Calculated properties

Formula  Symmetry  Case  measured  Method  Remark  Result
SrCaTi2O6  I-42m, tetragonal  under biaxial strain of +1.6% in the (001) plane, other dimensions fixed  -  DFT-PBEsol  doubtful  harmonic mean of the directional hole effective masses 1.851 m_0
ordered In0.4Al0.6Sb  R3m, rhombohedral  -  -  PW91  -  conduction-band effective mass 0.03 m_0
W2SSe3  Pmn21  -0.75% biaxial strain in the (001) plane  -  PBE+D3(BJ)  -  a-axis length 3.224 Å; lattice parameter b 5.580 Å; unit-cell edge length c 12.70 Å; crystal density 9.257 g cm⁻³; nearest-neighbor distance averaged over all atoms 2.467 Å; smallest first-neighbour distance of tungsten 2.402 Å
CsKBrI  P4mm, tetragonal  -  -  DFT-PBEsol  -  conduction-band effective mass 0.36 m_0
alpha-MgCl2  R-3m  +3% biaxial strain in the (0001) plane  unstrained MgCl2 (R-3m): band gap 9.2 eV  HSE06@PBE  -  calculated energy gap 6.5 eV
Al5GaP6  P31m, trigonal  +1.6% biaxial strain parallel to (0001)  -  DFT-HSE06  -  calculated energy gap 2.5 eV
TiW2TaSi4  Pmm2, orthorhombic  -  -  DFT (LDA)  -  volume per atom 15 Å³ per atom
PtNiSTe  R3m, rhombohedral  -  -  rev-vdW-DF2  -  volume per atom 20 Å³ per atom
MgCdZn8O10  P3m1  +2% uniaxial strain along [1-100]  -  MS2  -  conduction-band effective mass 0.16 m_0
LuInTe2  I4/mcm, tetragonal  -  -  AM05  -  calculated energy gap 0.0 eV
Cu2InScO4  P-31m, trigonal  +3% axial strain in the [0001] direction  -  DFT-PBE  -  conduction-band effective mass 0.59 m_0
Sn2PbSi  P-4m2, tetragonal  -  -  PET-MAD-S 1.6 (machine-learned potential)  -  G_Hill 19.68 GPa; polycrystalline Young's modulus (Hill) 51.47 GPa; C11 75.85 GPa; C12 25.85 GPa; C13 34.79 GPa; C33 59.39 GPa
PbTiO3 (lead titanate)  R3m, rhombohedral  -  PbTiO3 (P4mm): volume 12.63 Å³/atom (diffraction)  DFT (LDA)  -  volume per atom 12 Å³ per atom
AgLi2F3  Immm, orthorhombic  at a pressure of 4.5 GPa  -  DFT-PBEsol  -  calculated energy gap 1.4 eV
BaCuHfO4  I4mm, tetragonal  at a pressure of 8 GPa  -  DFT-PBEsol  -  a-axis length 3.730 Å; unit-cell edge length c 12.60 Å; crystal density 8.399 g cm⁻³; nearest-neighbor distance averaged over all atoms 2.052 Å
CsCl-type PdCu  -  -  volume 13.34 Å³/atom (diffraction)  r2SCAN+rVV10  -  volume per atom 13 Å³ per atom
PbZn4Te5  R3m, rhombohedral  -  -  PET-OMAD-S+D3(BJ) (machine-learned potential)  without LO-TO splitting  highest Γ-point phonon frequency 199 1/cm
CdGeSb2Se5  P3m1  +1% biaxial strain in the (0001) plane  -  HSE06@PBE  doubtful: the step to a band edge, which was taken from another method's bands, may not hold here  calculated energy gap 0.5 eV
RbCuTaN2  P-4m2, tetragonal  -  -  r2SCAN+rVV10  -  calculated energy gap 0.0 eV
Ba2ZrTiO6  Fm-3m, cubic  Fm-3m starting geometry  -  DFT-HSE06  -  calculated smallest direct gap 3.857 eV
B2 NiMn  -  +1% biaxial strain parallel to (001)  -  DFT-PBE  -  lowest ω_opt(Γ) (< 0 if imaginary) 234.5 1/cm
ordered Si0.5Ge0.5  P63/mmc, hexagonal  -  -  PET-OMat-S (machine-learned potential)  doubtful: it relaxed to a cell whose proportions differ from the given one's by over 8%  relative energy vs. the Pm polymorph 370.4 meV per atom
GeSiP2  Cm  +1.5% biaxial strain in the (010) plane  -  PET-OMat-S (machine-learned potential)  -  strain energy Es 4.119 meV per atom; mean biaxial stress (tension positive) 2.542 GPa
CuGaO2  Cmmm  started as Cmmm (form 1)  CuGaO2 (R-3m): density 6.034 g/cm³ (X-ray)  DFT-PBEsol  -  a-axis length 7.550 Å; lattice parameter b 8.463 Å; unit-cell edge length c 3.085 Å; crystal density 5.568 g cm⁻³; nearest-neighbor distance averaged over all atoms 1.910 Å; minimum distance from Cu to any other atom 2.030 Å